Calculated properties

r2SCAN+rVV10 predicts that BaV2O5(SeO3) (Pnma) has a computed least direct gap of 2.21 eV. In experiments on it, the band gap is 2.13 eV (powder, UV-vis diffuse reflectance).